DFT results

AgBaSTe2Y in Cmcm, #63 / GGA-PBEsol / mean atomic volume 28.0 Å³/atom
Sn3Si7 (tin silicide) in I-4m2, #119 / HISS / mean atomic volume 23.7 Å³/atom
intermetallic Ir5Pt3 in P4/mmm, #123 / HSE / mean atomic volume 14.4 Å³/atom
Fe6GaGe (iron gallium germanide) in P4/mmm, #123 / MACE-MPA-0 (machine-learned potential) / mean atomic volume 12.2 Å³/atom
orthorhombic CuGeO3 in Pmma / rVV10 (remark: not the ground state) / mean atomic volume 12.3 Å³/atom [measured: volume 11.98 Å³/atom (diffraction)]
Be3MgSeTe3 in R3m, -2.4% uniaxial strain along [0001] / GFN1-xTB (tight binding) / mean atomic volume 21.5 Å³/atom
CdIrNiPb in F-43m / GGA-PBEsol / mean atomic volume 16.6 Å³/atom
ClOP in P4/nmm, #129 / r2SCAN+D4 / mean atomic volume 14.5 Å³/atom
Cs2V2TeSSe4 in P1 / r²SCAN / mean atomic volume 32.3 Å³/atom
Ni6Zn2N (nickel zinc nitride) in Fm-3m, #225 / r²SCAN / mean atomic volume 10.5 Å³/atom
intermetallic V2Mo in I4/mmm, #139 / PET-OMAD-S (machine-learned potential) / mean atomic volume 13.7 Å³/atom
W4Nb3Mo in Cm, +1.5% biaxial strain in the (001) plane / N12 / mean atomic volume 16.5 Å³/atom
Rb2Li2SSe in P4mm / r²SCAN / mean atomic volume 25.0 Å³/atom
BaNiBr6 (barium nickel bromide) in R-3m, #166 / GGA-PBEsol / mean atomic volume 27.4 Å³/atom
double perovskite AlO6Sr2Ta in Fm-3m, #225 / Hartree-Fock / mean atomic volume 11.9 Å³/atom
Sr2LuWO6 (strontium lutetium tungsten oxide) in C2/m, #12 / HSE / mean atomic volume 13.6 Å³/atom